ordered Zr0.75Ti0.25S2 (space group R-3m), pressurized to 3 GPa by rev-vdW-DF2 => average volume per atom 20.7 Å³/atom
α-tetrathiafulvalene (C6H4S4) (space group P21/c), at 6 GPa by r2SCAN+D3(BJ) => a-axis length 6.896 angstrom, unit cell dimension b 3.520 angstrom, c 12.81 angstrom, mass per unit volume 2.223 g/cm3, average nearest-neighbor distance 1.301 angstrom, shortest bond length from C to its first coordination sphere 1.075 angstrom [measured: C6H4S4 (P21/c): a = 7.364, b = 4.023, c = 13.922 Å (295 K, X-ray diffraction, on the paper's own axes)]
FeN3O3Br (space group P6_3mc), pressurized to 1 GPa by DD-r2SCANH => calculated Eg (direct) 3.810 eV
BaSrAl4O8 (space group P-31m) by DFT-PBEsol => effective mass of electrons 0.39 mₑ
Sc6TeO12 (space group R-3), pressurized to 4 GPa by DFT-HSE06 => average volume per atom 11.1 Å³/atom
HgZnSeTe (space group Pmn2_1) by Stillinger-Weber (force field) => B0 57 GPa
Zr2CdAl (space group P4/mmm) by DFT-HSE06 => calculated energy band gap 0.00 eV
ordered NbGa0.5Al1.5 (space group R-3m) by DFT-PBEsol => shear modulus (VRH average) 91.11 GPa, isotropic Young's modulus in the Voigt–Reuss–Hill (VRH) scheme 227.0 GPa, elastic stiffness c11 263.9 GPa, elastic stiffness c12 88.83 GPa, elastic stiffness c13 86.26 GPa, elastic stiffness c33 289.5 GPa
ferrocene (C10H10Fe) (space group P2_1/c) by rVV10 => lowest zone-center optical phonon frequency (negative if imaginary) 44.66 cm-1
SrRhAg2F8 (space group I-4m2), at 2 GPa by DFT-r2SCAN => average volume per atom 13.3 Å³/atom
NiAl2Cu3 (space group Pmmm) by HSEsol => density of electronic states g(E) within roughly 0.2 eV on either side of the Fermi level 0.224 states/eV per atom
Ca2In3Cu2 (space group C2/m) by DFT-r2SCAN => average distance from the In site to its first coordination shell 3.103 angstrom
LaNiCd (space group P-62m), on the lattice of LaNiIn by DFT-r2SCAN => calculated energy band gap 0.00 eV
Ta3TiMn8Ga4 (space group Pm-3m) by DFT-PBEsol => formation energy -0.24 eV per atom
Sr2HfSnS6 (space group P4mm) by DFT-HSE06 => density of electronic states g(E) within roughly 0.2 eV on either side of the Fermi level 0.063 states/eV per atom
InGaTeS (space group R3m), 100% unlike-species pairs, Cm ordering by rev-vdW-DF2 => effective mass of electrons 0.12 mₑ
Tl3WO3F3 (space group R3), pressurized to 8 GPa by AM05 => effective mass of electrons 0.64 mₑ
Zr5CrN6 (space group C2/m) by DFT-PBEsol (remark: not the ground state) => magnetic moment 0.21 μB/atom
W3Mo2N5 (space group Cm) by DFT-r2SCAN => average volume per atom 10.2 Å³/atom
CaBiPO6 (space group P312) by DFT-PBEsol (remark: doubtful) => directional harmonic mean hole mass ⟨1/mh*⟩⁻¹ 3.890 mₑ
Ga3AlBAs5 (space group R3m) by DFT-HSE06 => calculated energy band gap 0.81 eV
Cu5Fe (space group Cmmm) by DFT-PBEsol => elastic Debye temperature θD 377.5 K
YCuCoP2 (space group I-4m2) by DFT-PBEsol => mass per unit volume 6.537 g/cm3, average nearest-neighbor distance 2.400 angstrom, a-axis length 3.813 angstrom, c 9.550 angstrom, ⟨dNN⟩ (Y site, 16-fold coordination) 2.996 angstrom
B2ClBr5 (space group Pm) by HSE06+D3 => first-shell B bond distance (max.) 1.897 angstrom
PdNi4Ag (space group F-43m) by DFT-PBEsol => average volume per atom 12.1 Å³/atom
TiMnCoGa (space group F-43m), (001) plane strained biaxially by -0.8% by DFT-PBEsol => mass per unit volume 8.024 g/cm3, average nearest-neighbor distance 2.496 angstrom, shortest bond length from Mn to its first coordination sphere 2.496 angstrom, first-shell Mn bond distance (max.) 2.496 angstrom, (001) out-of-plane strain 0.846 %
RbKNaSb (space group P-6m2) by SevenNet-l3i5 (machine-learned potential) => B0 14 GPa
spinel Ni2GeO4 by DD-r2SCANH => largest on-site spin moment 1.717 Bohr magnetons, median optical excitation energy 10.23 eV [measured: ordered moment = 2.2 μB (cubic, for Ni, 4.2 K)]
FeRhAu (space group P4/nmm) by LDA (VWN) => magnetic moment 0.94 μB/atom
TiCr2NbO8 (space group C222), pressurized to 6 GPa by vdW-DF-cx => density of electronic states g(E) within roughly 0.4 eV on either side of the Fermi level 0.284 states/eV per atom, spin polarization P close to the Fermi level 98.08 %, largest on-site spin moment 2.313 Bohr magnetons
AlGaNAs (space group Pmm2) by DFT-r2SCAN => mass per unit volume 4.801 g/cm3, average nearest-neighbor distance 2.105 angstrom, a-axis length 3.557 angstrom, unit cell dimension b 3.590 angstrom, c 15.08 angstrom, ⟨dNN⟩ (Al site, 2-fold coordination) 1.994 angstrom
ZnBr2 (space group I-42d) by G0W0+BSE => n(589 nm) with excitonic effects 1.941 [measured: ZnBr2 (I41/acd): refractive index = 1.818 (at 589 nm)]